DFT results

We ran GGA-PBEsol on AuLiO4Sr2 [P4/mmm, #123] and found that its elastic stiffness coefficient c33 is 163.8 GPa, its elastic stiffness coefficient c44 is 38.85 GPa, its νH is 0.277, its longitudinal wave velocity of the polycrystalline aggregate is 4.959 km s⁻¹, its polycrystalline shear wave velocity is 2.753 km s⁻¹ and its elastic Debye temperature θD is 381.2 K.
We ran HSE on Ta2RhCo [P4/mmm] and found that its elastic stiffness coefficient c33 is 405.8 GPa, its elastic stiffness coefficient c44 is 95.01 GPa, its νH is 0.374, its longitudinal wave velocity of the polycrystalline aggregate is 4.808 km s⁻¹, its polycrystalline shear wave velocity is 2.157 km s⁻¹ and its elastic Debye temperature θD is 296.2 K.
When ReTa4 [R-3m, #166] is calculated with GGA-PBEsol, the elastic stiffness coefficient c33 is 352.3 GPa, the elastic stiffness coefficient c44 is 87.20 GPa, the νH is 0.353, the longitudinal wave velocity of the polycrystalline aggregate is 4.394 km s⁻¹, the polycrystalline shear wave velocity is 2.094 km s⁻¹ and the elastic Debye temperature θD is 273.5 K.
When RuAl [R-3m] is calculated with r²SCAN, the elastic stiffness coefficient c33 is 406.3 GPa, the elastic stiffness coefficient c44 is 106.8 GPa, the νH is 0.278, the longitudinal wave velocity of the polycrystalline aggregate is 6.875 km s⁻¹, the polycrystalline shear wave velocity is 3.812 km s⁻¹ and the elastic Debye temperature θD is 534.1 K. As measured, RuAl (Pm-3m) has a Poisson's ratio of 0.28 (polycrystal, experimental column of Table 8).
We ran GGA-PBEsol on BaInMgSn2 [I-4m2, #119] and found that its elastic stiffness coefficient c33 is 61.47 GPa, its elastic stiffness coefficient c44 is 9.67 GPa, its νH is 0.344, its longitudinal wave velocity of the polycrystalline aggregate is 3.190 km s⁻¹, its polycrystalline shear wave velocity is 1.554 km s⁻¹ and its elastic Debye temperature θD is 168.5 K.
We ran GGA-PBEsol on CuPt4 [I4/m, #87] and found that its elastic stiffness coefficient c33 is 320.1 GPa, its elastic stiffness coefficient c44 is 97.56 GPa, its νH is 0.376, its longitudinal wave velocity of the polycrystalline aggregate is 4.296 km s⁻¹, its polycrystalline shear wave velocity is 1.917 km s⁻¹ and its elastic Debye temperature θD is 264.8 K.
We ran HISS on RuY3Zn2 [P4/mmm, #123] and found that its elastic stiffness coefficient c33 is 92.33 GPa, its elastic stiffness coefficient c44 is 54.35 GPa, its νH is 0.252, its longitudinal wave velocity of the polycrystalline aggregate is 4.644 km s⁻¹, its polycrystalline shear wave velocity is 2.676 km s⁻¹ and its elastic Debye temperature θD is 316.2 K.
We ran r²SCAN on CoMnP2Sr [I-4m2, #119] and found that its elastic stiffness coefficient c33 is 102.6 GPa, its elastic stiffness coefficient c44 is 51.02 GPa, its νH is 0.242, its longitudinal wave velocity of the polycrystalline aggregate is 5.789 km s⁻¹, its polycrystalline shear wave velocity is 3.379 km s⁻¹ and its elastic Debye temperature θD is 438.0 K.
We ran GGA-PBEsol on Hf4W [I4/m, #87] and found that its elastic stiffness coefficient c33 is 222.4 GPa, its elastic stiffness coefficient c44 is 61.12 GPa, its νH is 0.311, its longitudinal wave velocity of the polycrystalline aggregate is 3.570 km s⁻¹, its polycrystalline shear wave velocity is 1.869 km s⁻¹ and its elastic Debye temperature θD is 228.5 K.
We ran HSE12+SOC on Ba2Bi2OSr2 [I4/mmm, #139] and found that its elastic stiffness coefficient c33 is 57.66 GPa, its elastic stiffness coefficient c44 is 22.16 GPa, its highest Γ-point phonon frequency of the simulation cell is 224.4 cm⁻¹, its νH is 0.247, its longitudinal wave velocity of the polycrystalline aggregate is 3.348 km s⁻¹ and its polycrystalline shear wave velocity is 1.941 km s⁻¹.
We ran GGA-PBEsol on Au5SbZr [P4/mmm, #123] and found that its elastic stiffness coefficient c33 is 164.4 GPa, its elastic stiffness coefficient c44 is 39.28 GPa, its νH is 0.399, its longitudinal wave velocity of the polycrystalline aggregate is 3.305 km s⁻¹, its polycrystalline shear wave velocity is 1.357 km s⁻¹ and its elastic Debye temperature θD is 168.7 K.
We ran GGA-PBEsol on MgS4Te2Zn5 [P3m1, #156] and found that its elastic stiffness coefficient c33 is 122.7 GPa, its elastic stiffness coefficient c44 is 13.50 GPa, its νH is 0.336, its longitudinal wave velocity of the polycrystalline aggregate is 4.488 km s⁻¹, its polycrystalline shear wave velocity is 2.231 km s⁻¹ and its elastic Debye temperature θD is 263.7 K.
When AgBa2 [I4/mcm, #140] is calculated with GGA-PBEsol, the elastic stiffness coefficient c33 is 26.37 GPa, the elastic stiffness coefficient c44 is 4.30 GPa, the direction-averaged Drude plasma frequency is 3.026 eV, the ab-plane unscreened plasma frequency is 3.043 eV, the intraband plasma frequency ωp (E ∥ c) is 2.993 eV and the (ρλ)_avg over directions is 19.73 10⁻¹⁶ Ω m².
We ran GGA-PBEsol on Cl6InKNa2 [R-3, #148] and found that its elastic stiffness coefficient c33 is 33.48 GPa, its elastic stiffness coefficient c44 is 10.34 GPa, its νH is 0.308, its longitudinal wave velocity of the polycrystalline aggregate is 3.555 km s⁻¹, its polycrystalline shear wave velocity is 1.873 km s⁻¹ and its elastic Debye temperature θD is 205.8 K.
When CdSbSe3 [R-3, #148] is calculated with LDA, the elastic stiffness coefficient c33 is 32.16 GPa, the elastic stiffness coefficient c44 is 7.58 GPa and the νH is 0.302.
When CdCo3Ge2 [P6/mmm, #191] is calculated with GGA-PBEsol, the elastic stiffness coefficient c33 is 259.4 GPa, the elastic stiffness coefficient c44 is 84.66 GPa, the highest spin moment of any atom is 0.316 μ_B, the νH is 0.284, the longitudinal wave velocity of the polycrystalline aggregate is 5.595 km s⁻¹ and the polycrystalline shear wave velocity is 3.072 km s⁻¹.